Calculated properties

Formula; Space group; System; Functional; Remark; Result; experimental value
Br6 Os1 Tl1; R-3m; uniaxial [11-20] strain of +1.5%; r2SCAN; -; net spin moment 0.00 μB/atom; -
ordered Hf1.5Ti0.5BiAs; P3m1; -; r2SCAN; -; volume per atom 21.8 Å3/atom; -
B4 Ta3; Immm; -; r2SCAN; -; d_max from B to its first coordination shell 1.843 Å; -
Ga1 Pd1 Pt2 Sc4; R-3m; -; r2SCAN; -; density of states N(E) averaged over approximately EF ± 0.2 eV 0.517 states/eV per atom; -
WIr5Al4; P4/mmm; -; HSEsol; -; volume per atom 13.3 Å3/atom; -
Co1 Cr1 Ga1 Ru1; F-43m; -; MACE-MPA-0 (machine-learned potential); -; "polycrystalline longitudinal sound velocity 5.581 km/s; polycrystalline shear wave velocity 2.927 km/s; elastic-constant Debye temperature TD 417.3 K"; -
Ge1 Hf2 In1; P4/mmm; -; MS1; -; ΔEf -0.38 eV atom⁻¹; -
Cd3SeTe2; C2/c; -; PBEsol; -; volume per atom 25.5 Å3/atom; -
Mo1 S4 Sn1; -; sheet, biaxial in-plane strain ε = +3.2%; PBEsol; -; computed E_gap 0.26 eV; -
Cu4 Pd1; P42/m; -; HSE06; -; density of states N(E) averaged over approximately EF ± 0.4 eV 0.224 states/eV per atom; -
ordered Sn0.25Ge0.75Se0.75Te0.25; Pm; strained +2.25% in shear between [010] and [100]; r2SCAN+rVV10; -; conduction-band effective mass 0.24 m_e; -
ordered In0.5Al0.5P; P-4m2; under 2 GPa; GLLB-SC; -; hole effective mass (harmonic mean over directions) 0.305 m_e; -
Nb1 Se2 Sn2 Te4; P3m1; -; rVV10; without LO-TO splitting; top zone-centre optical mode 262 1/cm; -
Bi1 Cu1 O8 W2; P1; -; GW (G0W0@r2SCAN); -; computed E_gap 2.12 eV; band gap 1.97 eV (powder, band-edge photoluminescence)
Fe1 Ir2 W1; P4/mmm; using the NbFeIr2 cell parameters; HSE06; -; "density of states N(E) averaged over approximately EF ± 0.2 eV 0.404 states/eV per atom; spin polarization near the Fermi level -30.93 %; largest atomic spin magnetic moment 3.307 μ_B"; -
CrPtF6; P-1; -; PBEsol; -; bulk modulus B0 43 GPa; -